Computed values

PBEsol predicts that cubic CsGeI₃ (No. 221) has a mean atomic volume of 40.5 Å3/atom. As measured, CsGeI3 (R3m) has a volume of 42.79 Å³/atom (293 K, diffraction). MACE-MPA-0 (machine-learned potential) gives CaTaCo₅Ni₅ (No. 35) a mean atomic volume of 13.1 Å3/atom. PBE predicts that Ti₄NiCu₃Al₄ (No. 6) (under biaxial strain of +1.5% in the (001) plane) has a mean atomic volume of 14.9 Å3/atom. PBE gives TaNbW₂ (No. 10) (-1.5% [010] uniaxial strain) a mean atomic volume of 16.9 Å3/atom. PBEsol predicts that 413 MAX phase Ti₄AlN₃ (under biaxial strain of -1.6% in the (0001) plane) has a mean atomic volume of 10.8 Å3/atom. Experimentally, unstrained Ti4AlN3 (P63/mmc) has a volume of 11.33 Å³/atom (diffraction). r2SCAN predicts that cubic GeTe (No. 225) has a mean atomic volume of 26.5 Å3/atom. Measurements on it find a volume of 27.27 Å³/atom (diffraction). PBE gives InGaMgO₄ (No. 160) a mean atomic volume of 12.1 Å3/atom. PET-MAD-S 1.6 (machine-learned potential) predicts that zinc-blende ZnS (No. 216) has a mean atomic volume of 19.6 Å3/atom. Experimentally, it has a volume of 19.84 Å³/atom (diffraction). PET-OMat-S (machine-learned potential) predicts that Ti₃Cr₃Al₂C₄ (No. 156) has a mean atomic volume of 11.5 Å3/atom. PBE+D3(BJ) gives ZrTiSe₄ (No. 115) a mean atomic volume of 22.1 Å3/atom. Experiment gives ZrTiSe4 (P2/m) a volume of 23.13 Å³/atom (diffraction). PET-MAD-S 1.6 (machine-learned potential) gives BiTiO₃ (No. 221) (pressure: 2 GPa) a mean atomic volume of 11.9 Å3/atom. PBE predicts that HgZnS₂ (No. 160) (under biaxial strain of +1% in the (0001) plane) has a mean atomic volume of 23.7 Å3/atom. PBEsol predicts that Ta₂CoCu (No. 38) has a mean atomic volume of 14.3 Å3/atom. MACE-MPA-0 (machine-learned potential) predicts that MgZn₂O₃ (No. 9) (-1.5% [001] uniaxial strain) has a mean atomic volume of 12.2 Å3/atom. PBEsol+D3(BJ) predicts that rhombohedral Sb₂Se₃ has a mean atomic volume of 24.8 Å3/atom. In experiments on Sb2Se3 (Pnma), the volume is 27.09 Å³/atom (diffraction). PET-OMat-S+D3(BJ) (machine-learned potential) gives Sc₃InN₄ (No. 12) a mean atomic volume of 11.6 Å3/atom. PBE+U gives RbBe₃MnF₉ (No. 188) a mean atomic volume of 14.6 Å3/atom. SevenNet-0 (machine-learned potential) predicts that CoCu3 (Cmmm) has a mean atomic volume of 11.6 Å3/atom. PBE+D3(BJ) predicts that WMo3S8 (Pmm2) (-3% biaxial strain in the (010) plane) has a mean atomic volume of 16.5 Å3/atom. GFN1-xTB (tight binding) predicts that Si5CGe4 (R3m) (-1% uniaxial strain along [0001]) has a mean atomic volume of 20.5 Å3/atom. PBEsol gives AgCd2GaO4 (P2/m) a mean atomic volume of 12.3 Å3/atom. PBEsol gives In2Ge2O7 (Fd-3m) (at 2 GPa) a mean atomic volume of 10.5 Å3/atom. In experiments on In2Ge2O7 (C2/m) at ambient pressure, the volume is 12.73 Å³/atom (300 K, diffraction). revPBE predicts that GaBP2 (P3m1) (+2% uniaxial strain along [0001]) has a mean atomic volume of 16.8 Å3/atom. PBEsol gives Hf₂TiGeO₈ (No. 3) a mean atomic volume of 12.4 Å3/atom. SCAN predicts that Hf3CN2 (P-3m1) has a mean atomic volume of 11.7 Å3/atom. PET-MAD-S 1.6 (machine-learned potential) predicts that HfZr₂TiSi₄ (No. 25) (pressure: 4 GPa) has a mean atomic volume of 16.8 Å3/atom. MACE-MPA-0 (machine-learned potential) gives Zr₁₀AlPb₆Sn (No. 162) a mean atomic volume of 22.9 Å3/atom. CHGNet 0.3.0 (machine-learned potential) gives InNaO (No. 123) a mean atomic volume of 17.7 Å3/atom. r2SCAN predicts that TiMoRu3Co3 (Pm) has a mean atomic volume of 12.6 Å3/atom. PET-MAD-S 1.6 (machine-learned potential) gives Ti₂ZrN₃ (No. 10) a mean atomic volume of 10.5 Å3/atom. PBE+D3(BJ) gives W4S3Se5 (Cm) (-1.5% uniaxial strain along [010]) a mean atomic volume of 18.7 Å3/atom. SevenNet-l3i5 (machine-learned potential) predicts that HfCrSb2 (P-3m1) (remark: not the ground state) has a mean atomic volume of 22.3 Å3/atom.